Calculated properties

formula & space group & theory & result & measured \\
\hline
C22F14 & C2/m & G0W0 with the Bethe-Salpeter equation (from r2SCAN) & calculated optical energy gap from BSE on top of G0W0 3.28 eV; lowest direct exciton energy (G0W0+BSE) 3.32 eV; calculated E$_{b}$ of the optical-gap exciton 1.13 eV; binding energy of the lowest-lying singlet exciton with one-shot GW energies 1.13 eV & C22F14 (P21/c): optical gap 1.78 eV (film, spectroscopic ellipsometry) \\
LiTaO$_{2}$ & #194 & G0W0 with the Bethe-Salpeter equation (from r2SCAN) & calculated optical energy gap from BSE on top of G0W0 2.65 eV; lowest direct exciton energy (G0W0+BSE) 2.65 eV; calculated E$_{b}$ of the optical-gap exciton 0.19 eV & - \\